{"compound": "monoclinic SnCdTeSe", "space_group": "#8", "method": "DFT (PBE)", "density [g/cm^3]": 6.198, "average nearest-neighbour interatomic distance [Å]": 2.874, "unit-cell parameter a [Å]": 7.873, "lattice constant b [Å]": 4.221, "c lattice constant [Å]": 14.20, "lattice parameter β (conventional cell) [°]": 96.16}
{"compound": "bcc nickel", "method": "RPBE", "volume [Å3/atom]": 11.3, "experimental value": "Ni (Fm-3m): volume = 10.94 Å³/atom (293 K, diffraction)"}
{"compound": "cubic niobium mononitride", "space_group": "#225", "method": "WC", "remark": "without LO-TO splitting", "ω_max(Γ) [cm^-1]": 401}
{"compound": "monoclinic Ga6AlP2As5", "space_group": "#8", "method": "DFT (PBE)", "volume [Å3/atom]": 22.8}